First-principles data

PET-OMAD-S (machine-learned potential) run on Sr₂Au intermetallic (space group Fm3̄m) finished: volume = 35.6 A^3/atom
HSE06 run on MgY3O (space group Pm-3m) finished: formation energy = -1.25 eV atom⁻¹
r2SCAN run on 10H-SiC (space group P3m1), +1% biaxial strain in the (10-10) plane, other dimensions held finished: lowest zone-center optical phonon frequency (negative if imaginary) = 92.96 cm⁻¹, average electronic part of the relative permittivity = 6.667, n∞ (orientational average) = 2.582; vs experiment: unstrained SiC (3C, F-43m): electronic permittivity 6.52 (index squared extrapolated to zero photon energy, refractive index extrapolation); unstrained SiC (6H, P63mc): refractive index 2.6 (visible range)
TPSSh run on scandium indium aluminum nitride ScInAl₂N₄ (space group C2/m), +2% biaxial strain in the (001) plane finished: computed bandgap = 2.65 eV
HSE06 run on cadmium oxide CdO (space group P6₃/m) finished: computed bandgap = 1.48 eV; vs experiment: CdO (Fm-3m): band gap 0.8 eV
PBEsol+SOC run on Cu2Sb-type MnAlGe (space group P4/nmm), at 20 GPa finished: N(E) within ~0.2 eV of EF = 0.487 states/eV per atom, maximum site-projected spin moment = 1.878 μB, largest single-atom μ_orb (magnitude) = 0.020 μB; vs experiment: MnAlGe (P4/nmm) at ambient pressure: ordered moment 1.4 μB (powder, for Mn, neutron diffraction)
LDA run on pyrite-type OsSe₂ finished: N(E) within ~0.4 eV of EF = 0.473 states/eV per atom
HSE06 run on Li2CaMgBr4Cl2 (space group P1) finished: computed lowest direct bandgap = 5.857 eV
PBEsol run on Al₂Se₂Te (space group Immm) finished: computed bandgap = 0.00 eV
r2SCAN-L run on YLiAu₄ intermetallic (space group R3m) (remark: doubtful: it includes the strain energy of another functional's geometry) finished: formation energy = -0.57 eV atom⁻¹
vdW-DF3-opt1 run on BaMg4Ga2Si (space group P4/mmm) finished: formation energy = -0.30 eV atom⁻¹
PBEsol run on Cd₅SSe₂Te₂ (space group R3m) finished: elastic-constant Debye temperature TD = 223.2 K
HSE06 run on Ga₄S₅Se₃ (space group P1), -2.4% biaxial strain in the (001) plane finished: computed lowest direct bandgap = 1.964 eV
PBEsol run on F₂Li₂SSeSr₂ (space group P4mm) finished: εs = 10.7
BEEF-vdW run on Se₄TaTe₂Zr₂ (space group P3m1) finished: formation energy = -0.96 eV atom⁻¹
rVV10 run on HfS₅SeSn₂ (space group P3m1) finished: volume = 23.9 A^3/atom
vdW-DF-C09 run on LaAg₄ intermetallic (space group I4/mmm) finished: N(E) within ~0.4 eV of EF = 0.426 states/eV per atom
r2SCAN run on Ba2ZrSnO6 (space group Fm-3m), at 4 GPa finished: lattice parameter a = 8.273 Å, density = 6.812 g/cm^3, mean nearest-neighbor separation = 2.233 Å, shortest O–neighbor distance in the first coordination shell = 2.057 Å, distance from O to its farthest first-shell neighbor = 2.080 Å, relative volume change = -2.304 %
HSE06 run on La₄Ag₃Zn intermetallic (space group P4/mmm) finished: lowest zone-center optical phonon frequency (negative if imaginary) = 38.70 cm⁻¹
PBEsol run on AlB₂N₃ (space group Cmc2₁), +3% biaxial strain in the (001) plane finished: ΔE vs. the undeformed cell = 27.11 meV per atom, mean in-plane stress σ∥ (positive = tensile) = 19.36 GPa
PBEsol run on SrIr2O6 (space group P-31m) finished: volume = 13.7 A^3/atom
LDA run on Pt₃Cd intermetallic (space group Pm3̄m), -0.8% biaxial strain in the (001) plane finished: volume = 15.3 A^3/atom
MACE-MPA-0+D3(BJ) (machine-learned potential) run on BaCaZnBi₂ intermetallic (space group Cmc2₁) finished: volume = 32.0 A^3/atom
HSE06+BSE run on B-Ta2O5 (space group C2/c), -1% biaxial strain in the (001) plane finished: first bright exciton energy EX = 4.441 eV, 589 nm refractive index with excitonic contributions included = 2.404; vs experiment: unstrained Ta2O5 (phase not stated): refractive index 2.28 (at 400 nm)